Calculated properties

a Pourbaix diagram (r2SCAN, with tabulated energies of ions and oxides) predicts that Pt3Hg2Se2 (platinum mercury selenide) (space group R-3m, No. 166) has a fraction of non-O, non-H atoms dissolved or released as gas at pH 1 and 0.8 V of 29 %, a volume ratio of oxygen-containing solid products to the parent phase at pH 1 and 0.8 V of 0.0 and a Pourbaix decomposition energy at pH 1 and 0.8 V of 0.03 eV atom⁻¹.